DFT results

* VWAl in No. 107: r2SCAN meta-GGA intrinsic resistivity at 300 K 31.1 μΩ cm
* TiTa2CN2 in P-3m1: PET-OMAD-S (machine-learned potential) Voigt–Reuss–Hill shear modulus 142.8 GPa, VRH Young's modulus 368.4 GPa, second-order elastic constant C11 470.5 GPa, second-order elastic constant C12 177.5 GPa, second-order elastic constant C13 229.9 GPa, second-order elastic constant C33 418.3 GPa
* Ni2WCu in No. 123: DFT-LDA lowest zone-centre optic mode frequency (negative when imaginary) 139.4 cm⁻¹
* NiPt in No. 123, with the lattice vectors of RuPt: HSE06 hybrid DFT average DOS within approximately ±0.2 eV of the Fermi level 0.402 states/eV per atom, spin polarization ratio near the Fermi energy -40.88 %, highest spin magnetic moment among all atomic sites 1.324 μ_B [experiment: unstrained Ni0.5Pt0.5 (alloy, Fm-3m): ordered moment = 0.28 μB (for Ni, magnetic diffuse neutron scattering)]
* Ba2CaNbO6 in No. 12: PET-MAD-S 1.6 (machine-learned potential) atomic volume 15.4 A^3/atom
* InGa2P2Sb in No. 44: GGA-PBEsol atomic volume 24.4 A^3/atom
* Te4AsP3Cl4 in P3m1: HSE06+D3 (remark: doubtful: the cell and its end members may not have kept one structure) mixing enthalpy with respect to P3m1 TeAsCl and P3m1 TePCl -9.762 meV per atom
* Cs2OsO2F4 in C2/m, +1.2% uniaxial strain along [001]: SevenNet-l3i5 (machine-learned potential) energy difference ΔE with respect to the unstrained lattice 0.132 meV per atom, axial stress under uniaxial loading (tensile positive) 0.172 GPa
* ordered SiS0.5Te0.5Se in No. 8: DFT-LDA (remark: without LO-TO splitting) top zone-centre optical mode 541 cm⁻¹
* LaAl in No. 221, with the lattice vectors of YAl: vdW-DF-C09 average DOS within approximately ±0.2 eV of the Fermi level 0.437 states/eV per atom, mean carrier speed at the Fermi energy 4.589 10⁵ m/s
* WSi2C3 in No. 156: GGA-PBEsol atomic volume 11.1 A^3/atom
* CrRh2 in No. 12: MACE-MPA-0 (machine-learned potential) atomic volume 13.5 A^3/atom
* NbTaRuC in P-6m2: optB88-vdW average DOS within approximately ±0.2 eV of the Fermi level 0.638 states/eV per atom
* AgCu2Bi in No. 59: HSE06 hybrid DFT lowest zone-centre optic mode frequency (negative when imaginary) 48.10 cm⁻¹
* Sr2LuAsO6 in No. 225: BLYP incompressibility 136 GPa
* BeZn2Te3 in No. 36: PBEsol+D3 computed electronic band gap 1.84 eV
* Bi3SbS4Te2 in Cm: HSE06+D3(BJ) (remark: doubtful: the cell and its end members may not have kept one structure) mixing enthalpy with respect to R3m Bi2S2Te and R3m Sb2S2Te -7.159 meV per atom
* PdNiSi4 in R-3m: GGA-PBEsol atomic volume 14.5 A^3/atom
* ZrTiSn in No. 129: PBEsol+DMFT highest long-lived on-site d-electron moment in the paramagnetic (PM) phase 0.410 μ_B, highest instantaneous on-site magnetic moment of the d electrons 1.696 μ_B, mass enhancement factor 1.336
* ZnIn2GeO6 in R3: DFT-LDA hole effective mass (harmonic mean over directions) 1.877 m_0
* Ag2LaAs2 in No. 164: SevenNet-l3i5 (machine-learned potential) (remark: without LO-TO splitting) top zone-centre optical mode 157 cm⁻¹
* ordered Ba0.5Sr0.5NiRuGe2 in No. 21: GGA-PBEsol atomic volume 19.0 A^3/atom
* VTi3 in No. 225: vdW-DF2 (remark: doubtful) ΔEf 0.10 eV/atom
* Ti3NbCN3 in No. 160: GGA-PBEsol intrinsic resistivity at 300 K 21.6 μΩ cm